We ran DFT (LDA) on Ag2CuSn (space group P21/m) (remark: doubtful: it includes the strain energy of another functional's geometry) and found that its ΔHf is 0.08 eV/atom.
When monoclinic Fe₄Ti₂O₉ (space group Cc) is calculated with PBE+U, the ΔHf is -2.37 eV/atom.
We ran DFT (PBEsol) on rhombohedral CsKH₆PbO₆ (space group R3) and found that its ΔHf is -1.23 eV/atom.
We ran DFT (LDA) on trigonal ScGe₂SbSe₅ (space group P3m1) (remark: doubtful: it includes the strain energy of another functional's geometry) and found that its ΔHf is -0.63 eV/atom.
We ran PET-OMat-S (machine-learned potential) on monoclinic In₅NP₃As (space group Cc) (Cc order with 42% unlike pairs) and found that its ΔHf is -0.11 eV/atom.
We ran DFT (PBEsol) on hexagonal AlTi₂N₃ (space group P6₃mc) and found that its ΔHf is -1.64 eV/atom.
When monoclinic Ga₃InO₆ (space group Cm) is calculated with WC (remark: doubtful: it includes the strain energy of another functional's geometry), the ΔHf is -1.71 eV/atom.
We ran DFT (r2SCAN) on hexagonal TaSiC₂ (space group P6₃mc) (remark: doubtful: it includes the strain energy of another functional's geometry) and found that its ΔHf is -0.01 eV/atom.
When orthorhombic Pt₂Fe₃Re₃ (space group Amm2) is calculated with DFT (PBEsol), the ΔHf is -0.09 eV/atom.
When trigonal AlGaAs₂ (space group P3m1) is calculated with r2SCAN+SOC, the ΔHf is -0.54 eV/atom.
When orthorhombic Sn₃GeO₈ (space group Cmmm) is calculated with DFT (LDA) (remark: doubtful: it includes the strain energy of another functional's geometry), the ΔHf is -1.98 eV/atom.
When tetragonal ZrHfSrBaO₆ (space group P4/nmm) is calculated with MACE-MPA-0 (machine-learned potential), the ΔHf is -3.44 eV/atom.
When monoclinic In₂AuNi (space group C2/m) is calculated with DFT (r2SCAN), the ΔHf is -0.20 eV/atom.
When InTl2GaSe4 (space group P2/m) is calculated with DFT (PBEsol), the ΔHf is -0.43 eV/atom.
When CdSnPBi (space group R3m) is calculated with DFT (PBE), the ΔHf is -0.02 eV/atom.
When tetragonal Fe₃MnN (space group P4/mmm) is calculated with MACE-MPA-0 (machine-learned potential), the ΔHf is -0.10 eV/atom.
In the lab, InN (P63mc) shows a formation enthalpy of -4.8 kcal/mol (298 K). When w-indium nitride is calculated with PET-OMAD-S (machine-learned potential), the ΔHf is -0.01 eV/atom.
We ran DFT (PBEsol) on delafossite PdCoO2 (space group R-3m) and found that its ΔHf is -0.94 eV/atom.
We ran DFT (PBEsol) on orthorhombic Ag₂CsCl₃ (space group Cmcm) and found that its ΔHf is -0.98 eV/atom.
When tetragonal InPt₅Si (space group P4/mmm) is calculated with DFT (PBEsol) (remark: doubtful: it includes the strain energy of another functional's geometry), the ΔHf is -0.49 eV/atom.
When LaScAl2O6 (space group P21/c) is calculated with DFT (PBEsol) (remark: doubtful), the ΔHf is -3.13 eV/atom.
We ran DFT (PBE) on orthorhombic Ga₄InAs₅ (space group Imm2) and found that its ΔHf is -0.32 eV/atom.
Experimentally, OsSb2 (Pnnm) has a formation enthalpy of -22.2 kJ/mol (powder, high-temperature direct synthesis calorimetry). When OsSb2 (space group Pnnm) is calculated with PET-MAD-S 1.6 (machine-learned potential), the ΔHf is -0.05 eV/atom.
When rhombohedral scandium aluminate (space group R3c) is calculated with RPBE (remark: doubtful: it includes the strain energy of another functional's geometry), the ΔHf is -3.09 eV/atom.